crystal  space group  system  functional  remark  result  expt.
Ta<sub>2</sub>V<sub>3</sub>W  R-3m  -  PET-OMAD-S (machine-learned potential)  -  elastic tensor component C<sub>44</sub> 69.57 GPa; VRH Poisson's ratio 0.358; speed of sound (longitudinal, polycrystalline) 4.723 km/s; speed of sound (shear waves, polycrystal) 2.222 km/s; Debye temperature from elastic constants 300.5 K  -
NaTbSe<sub>2</sub>  R-3m  +3% isotropic strain within the (11-20) plane  MACE-MPA-0 (machine-learned potential)  -  E<sub>strain</sub> 10.52 meV/atom; ⟨σ<sub>∥</sub>⟩ (tension positive) 2.039 GPa  -
YBO<sub>3</sub>  R-3c  -  PBEsol  -  bulk elastic modulus 146 GPa  YBO3 (monoclinic pseudo-vaterite, C2/c): bulk modulus 164 GPa (high-pressure powder XRD)
Sr<sub>3</sub>Sc<sub>2</sub>O<sub>6</sub>  I4/mmm  -  r2SCAN  -  ΔH<sub>f</sub> -3.4 eV per atom  -
Ru<sub>3</sub>Pt<sub>2</sub>NiAl<sub>2</sub>  P4/mmm  -  HSE06  -  calculated bandgap 0.0 eV  -
Sb2S3  R-3c  -  r2SCAN  -  calculated direct band gap 1.232 eV  Sb2S3 (Pnma): smallest direct gap 1.72 eV (single crystal, direct, optical absorption)
WVPd<sub>4</sub>  P4/mmm  -  AM05  -  mean density of states in a window of roughly ±0.2 eV centred on E<sub>F</sub> 0.915 states/eV per atom  -
Y3Ni4Sn4  Immm  -  HSE06  -  ΔH<sub>f</sub> -0.6 eV per atom  -
Ag2HgGeSOTe2  P1  -  LDA  -  calculated bandgap 0.0 eV  -
BaSnBi<sub>2</sub>  Cmcm  +1% isotropic strain within the (100) plane  LDA  -  mean density of states in a window of roughly ±0.2 eV centred on E<sub>F</sub> 0.452 states/eV per atom  -
Ti<sub>3</sub>Ga<sub>2</sub>  P4/mbm  -  vdW-DF3-opt2  doubtful: it includes the strain energy of another functional's geometry  ΔH<sub>f</sub> -0.4 eV per atom  -
ScGeIO<sub>6</sub>  P312  -  r2SCAN  doubtful: two programs disagree under PBEsol  mean nearest-neighbour (NN) spacing 1.966 Å; lattice constant c 4.792 Å; ⟨d⟩ from the Ge site to its 6 NNs 2.363 Å  -